Calculated properties

r2SCAN+rVV10 predicts that K2CdSnO4 in C2 has a density of 4.52 g/cm³, an energy above competing phases of 68 meV/atom and a cohesive energy of 3.90 eV/atom.

r²SCAN gives N in dilute solid solution in orthorhombic titanium vanadium carbide (TiV2C2) in Immm a heat of solution of N on C's site of -2.89 eV, a heat of solution of N on C's site at saturation of 0.39 eV and a change of volume by one atom of N on C's site of -1.3 Å³.

RPBE predicts that L1₁-ordered PtCu(01-12) surface (remark: on (01−12), next to Pt) has an energy of H2's fragments side by side in RPBE of -0.94 eV.

r²SCAN gives Cs3Au2 in Pnma a net magnetic moment of 0.00 μB/atom.

BEEF-vdW, on RPBE's structures predicts that the (111) facet of cubic Ni3Ga7 intermetallic in Im-3m has an adsorption energy of H by BEEF-vdW of 0.04 eV, an adsorption energy of CO by BEEF-vdW of -1.36 eV and an adsorption energy of H less that of CO by BEEF-vdW of 1.40 eV.

r2SCAN+rVV10 predicts that rhombohedral Ba2Ni2Ga intermetallic in R-3m has a formation energy of -0.24 eV/atom.

r2SCAN+rVV10, against HSE06's band edges predicts that an interstitial Be atom in monoclinic barium bismuth oxide (BaBi2O4) in C2/m has a defect's donor level, below the conduction-band bottom of 0.09 eV and a defect's deepest level, from the nearer band edge of 0.49 eV.

RPBE gives the (103) facet of tetragonal yttrium iron germanide (YFe2Ge2) in I4/mmm an adsorption energy of H by RPBE of 0.20 eV, an adsorption energy of OH by RPBE of -0.56 eV and an adsorption energy of H less that of OH by RPBE of 0.76 eV.

r2SCAN+rVV10 gives orthorhombic MgZn2Se2S in Cmc21 a bulk modulus of 65 GPa.

r²SCAN gives hexagonal Hf4Al3 intermetallic in P6/mmm a shear modulus of 99 GPa and a Young's modulus of 233 GPa.

GGA-PBEsol predicts that monoclinic Sr2Ag3In intermetallic in Cm has a bulk modulus of 48 GPa.

r²SCAN gives orthorhombic Ni4GeAs in Pnma an adsorption energy of H by r2SCAN of -0.45 eV, an adsorption energy of N by r2SCAN of 0.35 eV and an adsorption energy of H less that of N by r2SCAN of -0.80 eV.

HSE predicts that orthorhombic barium hafnium nitride (BaHf4N6) in Cmcm has a volume of 13.5 Å³/atom.

r2SCAN, without spin-orbit coupling, at 300 K predicts that cubic cesium silver scandium bromide (Cs2AgScBr6) in Fm-3m has a density-of-states mass of the electrons of 16.16 mₑ and a density-of-states mass of the holes of 6.91 mₑ.

G0W0@r2SCAN gives monoclinic cesium titanium oxide (Cs2Ti4O9) in C2/m (start: r²SCAN) a least direct gap by G0W0 from r2SCAN of 5.30 eV and an excess of the least direct gap over the band gap by G0W0 from r2SCAN of 0.00 eV.

RPBE gives the (113) facet of tetragonal Zr2IrGa8 intermetallic in P4/mmm an adsorption energy of N by RPBE of 0.01 eV.

r2SCAN+rVV10 predicts that trigonal gallium selenide (Ga2Se3) in P-3m1 has a bulk modulus of 38 GPa. In the lab, Ga2Se3 (Cc) shows a bulk modulus of 51 GPa (powder, high-pressure X-ray diffraction).

GGA-PBEsol predicts that the (101) surface of Y2Zr2N3 in C2/m has a work function of 2.55 eV.

a search for surface states (r2SCAN) gives tetragonal Cu4CdZnSi2S8 in P-42m a computed semilocal surface band gap of 1.49 eV.

r2SCAN+rVV10 gives the (01-12) facet of rhombohedral mercury indium sulfide (Hg2In2S) in R-3m a surface energy of 0.51 J/m2.

r2SCAN+rVV10 predicts that Ba2Ca2P3 in C2/m has a bulk modulus of 41 GPa.

r²SCAN gives orthorhombic zirconium copper sulfide (Zr3CuS) in Cmcm an energy of the cheapest swap of two unlike atoms of 2.15 eV.

r²SCAN gives the (110) surface of Ti2TcOs in Fm-3m a surface energy of 2.91 J/m2.

r²SCAN predicts that tetragonal KLi2BN2(101) surface in I4/mmm has a surface energy of 0.52 J/m2.

r2SCANh gives monoclinic strontium magnesium cadmium phosphide (Sr7Mg16CdP16) in Cm (ISPIN = 1) a volume of 22.9 Å³/atom.

r²SCAN gives rhombohedral copper tantalum oxide (CuTaO3) in R-3c a net magnetic moment of 0.00 μB/atom.

r²SCAN predicts that the (011) facet of triclinic potassium molybdenum oxide (K2Mo2O7) in P-1 has a surface energy of 0.32 J/m2.

r²SCAN predicts that the (102) facet of tetragonal niobium copper silicide (NbCuSi2) in P4/nmm has a work function of 4.54 eV.

r²SCAN gives CsGaS3 in P21/c a formation energy of -1.00 eV/atom.

r²SCAN predicts that the (101) surface of CeGeO4 in I41/a has a surface energy of 1.07 J/m2.

r²SCAN predicts that NpGa3 in Pm-3m has a formation energy of -0.43 eV/atom.

r2SCAN+rVV10 predicts that orthorhombic calcium magnesium silicide (CaMgSi) in Pnma has a shear modulus of 45 GPa and a Young's modulus of 106 GPa.